Task: estimate the DFT-r2SCAN result for ordered Sn0.75Ge0.25O2 (P2/m).
Answer: calculated band gap 1.19 eV

Q: What does DFT (LDA) give for Ba2BiTaO6 (Pmm2)?
A: The calculated band gap is 1.94 eV.
Experimentally, Ba2BiTaO6 (R-3) has a band gap of 3.2 eV (film, 40 nm, optical absorption).